Calculated properties

calcite-type cadmium carbonate by PET-OMAD-S (machine-learned potential) → volume per atom 11.4 Å3/atom [lab value: volume = 11.39 Å³/atom (diffraction)]
gamma-CuTi-type AgTi, +1.5% biaxial strain in the (001) plane by PBE+rVV10L → volume per atom 17.4 Å3/atom [lab value: unstrained AgTi (P4/mmm): volume = 17.17 Å³/atom (diffraction)]
3C-silicon carbide [No. 216], +0.5% biaxial strain in the (001) plane by GFN1-xTB (tight binding) → volume per atom 11.3 Å3/atom [lab value: unstrained SiC (F-43m): volume = 10.35 Å³/atom (diffraction)]
rock-salt SrS [Fm-3m] by PET-MAD-S 1.6+D3(BJ) (machine-learned potential) → volume per atom 27.2 Å3/atom [lab value: volume = 27.27 Å³/atom (diffraction)]
PtRh [No. 164] by r²SCAN → volume per atom 14.6 Å3/atom
zincite (zinc oxide), +1% uniaxial strain along [0001] by LDA+U → volume per atom 11.5 Å3/atom [lab value: unstrained ZnO (P63mc): volume = 11.90 Å³/atom (298 K, diffraction)]
rock salt silver bromide [No. 225] by GGA-PBE → volume per atom 24.6 Å3/atom [lab value: volume = 24.07 Å³/atom (diffraction)]
rock salt sodium fluoride [No. 225] by GGA-PBEsol → volume per atom 12.5 Å3/atom [lab value: volume = 12.49 Å³/atom (341 K, diffraction)]
δ-Al3Ni2, at 2 GPa by GGA-PBEsol → volume per atom 13.3 Å3/atom
Al3InSb4 [P-43m] by LDA → volume per atom 29.6 Å3/atom
W2NiB2 [Immm] by PET-OMat-S (machine-learned potential) → volume per atom 10.4 Å3/atom
As2CaCd2 [No. 164] by GGA-PBEsol → volume per atom 23.5 Å3/atom [lab value: volume = 23.99 Å³/atom (diffraction)]
Al3Pt [No. 223] by PET-OMAD-S (machine-learned potential) → volume per atom 15.1 Å3/atom
ordered Si0.5Ge0.25Sn0.25 [No. 25] by GFN1-xTB (tight binding) → volume per atom 24.7 Å3/atom
C15 CaIr2 by GGA-PBE → volume per atom 18.1 Å3/atom
GeTiZr [No. 160] by GGA-PBE → volume per atom 20.5 Å3/atom